CaCO3 [C2/m] / vdW-DF-cx (remark: doubtful: it includes the strain energy of another functional's geometry) / formation enthalpy: -2.34 eV atom⁻¹; vs lab value: CaCO3 (calcite, R-3c): formation enthalpy = -1206.9 kJ/mol (298 K)
AgAlSe2O8 [C2/m] / r2SCAN / formation enthalpy: -1.17 eV atom⁻¹
Pb5SSe3Te [R3m] / N12 (remark: doubtful: it includes the strain energy of another functional's geometry) / formation enthalpy: -0.42 eV atom⁻¹
GdAlO3 [R-3c] / PBEsol / formation enthalpy: -3.37 eV atom⁻¹; vs lab value: GdAlO3 (perovskite, Pnma): formation enthalpy = -1785 kJ/mol (298 K)
ordered Cs0.75Rb0.25I [Cmmm] / SCAN (remark: doubtful: it includes the strain energy of another functional's geometry) / formation enthalpy: -1.86 eV atom⁻¹
HfZr2 [P-62m] / r2SCAN+rVV10 (remark: doubtful: it includes the strain energy of another functional's geometry) / formation enthalpy: 0.00 eV atom⁻¹
SnGe6C [Cm] / r2SCAN / formation enthalpy: 0.31 eV atom⁻¹
TiZrSn2Sb2 [P4mm] / r2SCAN+D3(BJ)-ATM / formation enthalpy: -0.43 eV atom⁻¹
HgSiS [Pmn2_1] / PBEsol / formation enthalpy: -0.10 eV atom⁻¹
BaPtNiAs2 [I-4m2] / AM05 / formation enthalpy: -0.66 eV atom⁻¹
LiPF6 [Fm-3m] / LDA / formation enthalpy: -2.97 eV atom⁻¹; vs lab value: LiPF6 (R-3): formation enthalpy = -2296 kJ/mol (298.15 K)
Li2CdSn [F-43m] / PET-MAD-S 1.6 (machine-learned potential) / formation enthalpy: -0.37 eV atom⁻¹
WRu2Zn [Fm-3m] / LDA / formation enthalpy: -0.10 eV atom⁻¹
Cs3KRb2Au3Cl3 [Cm] / r2SCAN+D4 / formation enthalpy: -1.23 eV atom⁻¹
chalcopyrite AgTlSe2 / MS-PBEl / formation enthalpy: -0.15 eV atom⁻¹
MgCd3S3Te [Pmn21] / MACE-MPA-0 (machine-learned potential) / formation enthalpy: -0.76 eV atom⁻¹
ordered ZnGa0.5Al0.5 [C2/m] / r2SCAN / formation enthalpy: 0.07 eV atom⁻¹
Hf3ZrZn2In2 [I4mm] / r2SCAN+rVV10 / formation enthalpy: -0.26 eV atom⁻¹
MgTi2O4 [Cmcm] / PBEsol / formation enthalpy: -2.92 eV atom⁻¹
BaPb4SnS6 [C2/m] / PBEsol / formation enthalpy: -0.80 eV atom⁻¹
Sr2ZrTiO6 [Pm] / HSE06 / formation enthalpy: -3.27 eV atom⁻¹
BeCd3S2Se2 [R3m] / r2SCAN+rVV10 (remark: doubtful: it includes the strain energy of another functional's geometry) / formation enthalpy: -0.77 eV atom⁻¹
CrAlGa3 [R-3m] / PBEsol / formation enthalpy: -0.12 eV atom⁻¹
Ga7P2As4Sb [R3m] / r2SCAN / formation enthalpy: -0.41 eV atom⁻¹
Zn4SSeTe2 [Amm2] / HSE06 / formation enthalpy: -0.72 eV atom⁻¹
HfMo3Se2Te6 [P3m1] / rVV10 / formation enthalpy: -0.37 eV atom⁻¹
CuIn2 [P4/mmm] / HSE06 / formation enthalpy: 0.04 eV atom⁻¹
rock-salt AlAs / PBEsol / formation enthalpy: -0.23 eV atom⁻¹; vs lab value: AlAs (F-43m): formation enthalpy = -27.8 kcal/mol (298 K)
RuCuAl2 [Fm-3m] / HSE06 / formation enthalpy: -0.53 eV atom⁻¹
Ta4GaC2P [P-6m2] / HSE06 / formation enthalpy: -0.77 eV atom⁻¹
Ca2MoSeO8 [I-4] / r2SCAN / formation enthalpy: -2.32 eV atom⁻¹
YLu3Sb2Te2 [Cm] / r2SCAN+SOC / formation enthalpy: -1.35 eV atom⁻¹